Simulation summary

When CH4N2Se (P4/nmm) is calculated with rev-vdW-DF2, the calculated band gap is 3.55 eV.
When V3Mo5 (Im-3m) is calculated with hybrid DFT (HSE06), the calculated band gap is 0.00 eV.
We ran WC on RhBiSe (P213) and found that its calculated band gap is 0.27 eV.
When cesium hexafluororhenate(IV) (P-3m1) (+0.75% biaxial strain in the (0001) plane) is calculated with hybrid DFT (HSE06), the calculated band gap is 4.24 eV.
We ran hybrid DFT (HSE06) on Zn4Si3GeO12 (P-1) (at 10 GPa) and found that its calculated band gap is 5.76 eV.
We ran PBE0@PBE on NaBa2O6Cl (Fm-3m) and found that its calculated band gap is 3.66 eV.
We ran GW (G₀W₀@r2SCAN) on ZnSn2O5 (C2/c) and found that its calculated band gap is 3.06 eV.
When monoclinic hafnium dioxide (+3% shear strain between [010] and [001]) is calculated with hybrid DFT (HSE06), the calculated band gap is 5.71 eV. In the lab, unstrained HfO2 (P21/c) shows a band gap of 5.9 eV.